Simulation summary

compound, symmetry, method, calculated E_g (direct) [eV], experiment
alpha-PbO2-type GeO2, Pbcn, DD-RSH-CAM, 5.673, "GeO2 (rutile, P42/mnm): band gap 4.68 eV (10 K, optical absorption)"